DFT results

DFT (r2SCAN) gives rhombohedral BeS3Te2Zn4 [R3m, no. 160] a hole mass (harmonic mean over directions) of 0.329 m_e.

mBEEF predicts that tetragonal ordered In0.6Al0.4P [I-4m2, no. 119] has a calculated smallest direct gap of 1.848 eV. When In0.6Al0.4P (alloy, P63mc) is measured, the band gap is 2.23 eV (nanostructure, 300 K, photoluminescence).

DFT (r2SCAN) gives cubic ordered Cs0.5Rb0.5VAs2 [F-43m, no. 216] a density of 3.572 g/cm³, a mean distance to the nearest neighbour of 2.789 Å, a lattice constant a of 10.48 Å and a mean distance from the As site to its 2 nearest neighbours of 2.270 Å.

DFT (r2SCAN) gives monoclinic Ac2Te6Tl3Y [C2/m, no. 12] a volume of 38.8 Å³/atom.

DFT (r2SCAN) gives YAuZnAl2 [I4mm] a phonon-limited resistivity at 300 K of 13.4 μΩ cm.

DFT (r2SCAN) predicts that rhombohedral AuIRb2 [R3m, no. 160] has a volume of 46.5 Å³/atom.

PET-OMat-S (machine-learned potential) gives tetragonal CoTi5 [P4/mmm, no. 123] (remark: without LO-TO splitting) a highest zone-center phonon frequency of 282 cm-1.

r²SCAN-L gives TiIrCoAl [F-43m] (on the lattice of HfIrCoAl) a net magnetic moment of 0.25 μB/atom.

SevenNet-0 (machine-learned potential) predicts that Hg3ZnSe4 [R3m] has a formation energy of -0.32 eV/atom.

DFT (r2SCAN) gives rhombohedral F6HgSi [R-3, no. 148] a hole mass (harmonic mean over directions) of 2.668 m_e.

DFT (r2SCAN) gives orthorhombic GaMgO4Y [Imma, no. 74] (remark: without LO-TO splitting) a highest zone-center phonon frequency of 685 cm-1.

DFT-PBEsol predicts that monoclinic MnNi2Pt2 [C2/m, no. 12] (remark: not the ground state) has a bulk modulus of 209 GPa.

PET-OMat-S (machine-learned potential) predicts that rhombohedral ordered Ge0.5Si0.5C [R3m, no. 160] (at 10 GPa) has a volume of 11.2 Å³/atom.

r²SCAN+rVV10 gives tetragonal CoNZn3 [P4/mmm, no. 123] a volume of 12.3 Å³/atom.

HSE06+D3(BJ) gives trigonal S2Se2Sn3Te2 [P3m1, no. 156] (on the lattice of Pt3S2Se2Te2) (remark: doubtful: it relaxed to a cell whose proportions differ from the given one's by over 8%) a calculated band gap of 0.00 eV.

PET-MAD-S 1.6 (machine-learned potential) gives orthorhombic AuPd3 [Pmm2, no. 25] a volume of 15.7 Å³/atom.